Calculated properties

crystal & symmetry & functional & atomic volume [Å^3/atom] & lab value \\
\hline
rock-salt MnO & Fm$\bar{3}$m & MS2 & 11 & volume 10.96 Å³/atom (diffraction) \\
Tl$_4$Ta$_2$S$_{11}$ & P$\bar{1}$ & AM05 & 27 & volume 25.74 Å³/atom (diffraction) \\
InSb$_2$S$_4$Cl & C2/m & vdW-DF2 & 28 & volume 24.32 Å³/atom (293 K, diffraction) \\
C14 ScOs$_2$ & - & PET-MAD (a learned potential that was trained on r²SCAN), at its own relaxed structure and not DFT's & 16 & - \\
Li$_3$Al$_2$ & R$\bar{3}$m & MS2 & 16 & - \\
KAg$_2$PS$_4$ & I$\bar{4}$2m & PBE0 & 23 & volume 22.56 Å³/atom (diffraction) \\
cubic perovskite CsSnCl$_3$ & - & r²SCAN & 34 & volume 33.35 Å³/atom (diffraction) \\
antifluorite K$_2$Se & - & r²SCAN0 & 38 & volume 37.69 Å³/atom (diffraction) \\
hexagonal VSi$_2$ & - & OFR2 & 12 & volume 12.82 Å³/atom (diffraction) \\
2H-MoSe$_2$ & P6$_3$/mmc & vdW-DF3-opt2 & 20 & - \\
cubic SiP$_2$O$_7$ & Pa$\bar{3}$ & LDA & 11 & SiP2O7 (P21/c): volume 11.01 Å³/atom (diffraction) \\
α-CaB$_4$O$_7$ & - & optB86b-vdW & 10 & - \\
Ti$_2$CS MAX phase & - & AM05 & 12 & volume 12.49 Å³/atom (diffraction) \\
Re2C & P63/mmc & r²SCAN0 & 11 & - \\
gupeiite (Fe$_3$Si) & - & PBE+D3 & 11 & volume 11.34 Å³/atom (diffraction) \\
cubic perovskite BaIrO$_3$ & - & SCAN & 13 & volume 13.79 Å³/atom (diffraction) \\